DFT results

According to HSE06+D3, Se2Zr (#164) has a calculated direct gap E_g^dir of 1.56 eV, a calculated band gap with SOC of 0.42 eV, a density of 5.81 g/cm3 and an energy above the convex hull of competing phases of -86 meV/atom. Experiment gives it a smallest direct gap of 1.61 eV, a band gap of 1.12 eV (single crystal, optical absorption) and a density of 5.48 g/cm³ (hexagonal). At the DFT-HSE06 level, CaAl2Si2-type As2BaMg2 (#164) shows a calculated direct gap E_g^dir of 2.16 eV and a calculated band gap with SOC of 1.57 eV. According to DFT-HSE06, AgCdInS3 (#8) has a calculated direct gap E_g^dir of 1.26 eV. According to DFT-HSE06, BaMgO6SrTe (#216) has a calculated direct gap E_g^dir of 4.24 eV. According to DFT-HSE06, LaO9V3 (#11) has a calculated direct gap E_g^dir of 4.22 eV. At the DFT-HSE06 level, Br2Cl2Te2 (#1) shows a calculated direct gap E_g^dir of 2.04 eV and a calculated band gap with SOC of 1.69 eV. At the DFT-HSE06 level, Ag2GeO3 (P212121) shows a calculated direct gap E_g^dir of 1.31 eV and a calculated band gap with SOC of 1.27 eV. Experiment gives Ag2GeO3 (phase not stated) a band gap of 1.8 eV. At the DFT-HSE06 level, β-O5V2 shows a calculated direct gap E_g^dir of 3.22 eV. Experimentally, O5V2 (Pmmn) has a smallest direct gap of 2.3 eV (powder, diffuse reflectance). According to DFT-HSE06, CdGa2O4 spinel has a calculated direct gap E_g^dir of 3.48 eV and a calculated band gap with SOC of 3.38 eV. Experiment gives it a band gap of 3.5 eV (powder, diffuse reflectance). At the DFT-HSE06 level, alpha-CaF2 shows a calculated direct gap E_g^dir of 9.73 eV. Measurements on CaF2 (Fm-3m) find a smallest direct gap of 12.1 eV (far-UV reflectance). At the DFT-HSE06 level, AgCuHgSnTe4 (#82) shows a calculated direct gap E_g^dir of 0.28 eV and a calculated band gap with SOC of 0.00 eV. At the DFT-HSE06 level, Ca3MgTe4 (#166) shows a calculated direct gap E_g^dir of 3.24 eV. At the DFT-HSE06 level, ErTaO4 (P2/c) (remark: 4f levels left out) shows a calculated direct gap E_g^dir of 6.13 eV. According to DFT-HSE06, BaF6Si (#166) has a calculated direct gap E_g^dir of 10.16 eV and a calculated band gap with SOC of 10.17 eV. At the DFT-HSE06 level, Ca2CuP3Zn2 (#194) shows a calculated direct gap E_g^dir of 1.24 eV, a density of 4.01 g/cm3 and an energy above the convex hull of competing phases of -2 meV/atom. According to DFT-HSE06, O2SnZn (#12) has a calculated direct gap E_g^dir of 2.81 eV. According to DFT-HSE06, O7Si2Sn2 (#2) has a calculated direct gap E_g^dir of 4.07 eV. At the DFT-HSE06 level, CaO6Ta2 (#200) shows a calculated direct gap E_g^dir of 3.99 eV, a calculated band gap with SOC of 3.86 eV, a density of 7.03 g/cm3 and an energy above the convex hull of competing phases of 82 meV/atom. In the lab, CaO6Ta2 (phase not stated) shows a band gap of 4.0 eV. According to DFT-HSE06, SrBe3O4 (P-62c) has a calculated direct gap E_g^dir of 5.73 eV. According to DFT-HSE06, AgAs2In3Se2 (#115) has a calculated direct gap E_g^dir of 0.49 eV. According to DFT-HSE06, Ag2HfSSe2 (#36) has a calculated direct gap E_g^dir of 1.85 eV. At the DFT-HSE06 level, HfZrO4 (P21/c) shows a calculated direct gap E_g^dir of 5.42 eV, a calculated band gap with SOC of 5.41 eV, a density of 7.29 g/cm3 and an energy above the convex hull of competing phases of 42 meV/atom. According to DFT-HSE06, CaCl3Tl (#63) has a calculated direct gap E_g^dir of 5.30 eV. At the DFT-HSE06 level, AlGaMgTe4 (#82) shows a calculated direct gap E_g^dir of 2.49 eV and a calculated band gap with SOC of 1.95 eV.